crystal	space group	case	measured	functional	remark	result
antiperovskite Mn₃ZnC	Pm3̄m, no. 221	spins alternating (111) planes	-	PBEsol	doubtful: it includes the strain energy of another functional's geometry	energy relative to the FM-initialized state 31.03 meV per Mn atom
B12 La1 Si1	P4/mmm, no. 123	-	-	PBEsol	-	cell volume per atom 10.0 Å³/atom
Ag2 Al1 As1 Ir2	P4mm, no. 99	-	-	PET-OMAD-S (machine-learned potential)	-	cell volume per atom 16.6 Å³/atom
HfSSe	P3m1	at 1 GPa	-	GW (G0W0 from PBE)	-	calculated minimum vertical band gap 2.326 eV
Cd1 S3 Sn1	R3m, no. 160	-3% uniaxial strain along [1-100]	-	PBE+D3(BJ)	-	cell volume per atom 21.5 Å³/atom
Co2 Pd1	P3̄m1, no. 164	-2% biaxial strain in the (0001) plane	-	LDA (VWN)	-	electronic DOS in a window of about ±0.2 eV centered on the Fermi energy 0.822 states/eV per atom; mean Fermi speed 3.974 10⁵ m/s; electron spin polarization in an energy window around E_F -53.98 %; largest atomic spin magnetic moment 1.735 μ_B
rock-salt AlP	-	-	-	r2SCAN	-	electronic DOS in a window of about ±0.2 eV centered on the Fermi energy 0.285 states/eV per atom; mean Fermi speed 6.444 10⁵ m/s; total energy per atom referenced to the wurtzite (B4) structure 368.2 meV atom⁻¹
Cd2 Hg1 Se1 Te2	I4̄m2, no. 119	-	-	PET-OMat-S (machine-learned potential)	-	wavenumber of the lowest-lying optical phonon at the Brillouin zone centre (negative if imaginary) 27.49 1/cm
wurtzite ZnSe	P6₃mc, no. 186	+1% uniaxial strain along [0001], other dimensions held	-	PBEsol	-	wavenumber of the lowest-lying optical phonon at the Brillouin zone centre (negative if imaginary) 52.53 1/cm
K1 O6 Sc1 Zr2	P4/mmm, no. 123	-	-	r2SCAN	doubtful	electron effective mass m* 0.94 m₀
La1 Na1 O12 Sr2 Ti4	P4̄2m, no. 111	+0.8% biaxial strain in the (001) plane	-	PBE	-	relative change in the (001) interplanar spacing -0.552 %
ordered Mg₀.₇₅Zn₀.₂₅O	P4/mmm, no. 123	-1.2% uniaxial strain along [001]	-	vdW-DF-cx	-	strain energy 1.035 meV atom⁻¹; applied uniaxial stress (σ > 0 for tension) -2.929 GPa
ordered Ti₀.₆Zr₀.₄N	R3̄m, no. 166	-	-	WC	-	electronic DOS in a window of about ±0.2 eV centered on the Fermi energy 0.383 states/eV per atom
cubic BaZrO₃	-	+1.5% biaxial strain in the (001) plane	unstrained BaZrO3 (cubic perovskite, Pm-3m): band gap = 4.8 eV (powder, UV-visible spectroscopy)	GW (G0W0 from PBEsol)	-	calculated E_gap 4.53 eV
C1 N2 Nb3 Ru1	I4mm, no. 107	at 6 GPa	-	PBE	-	cell volume per atom 11.6 Å³/atom
H2 Na1 O9 Sb3	P1̄, no. 2	-	-	r2SCAN	-	mass density 4.544 g/cc; average nearest-neighbor distance 1.651 angstrom; lattice parameter a 7.611 angstrom; length of lattice vector b 7.893 angstrom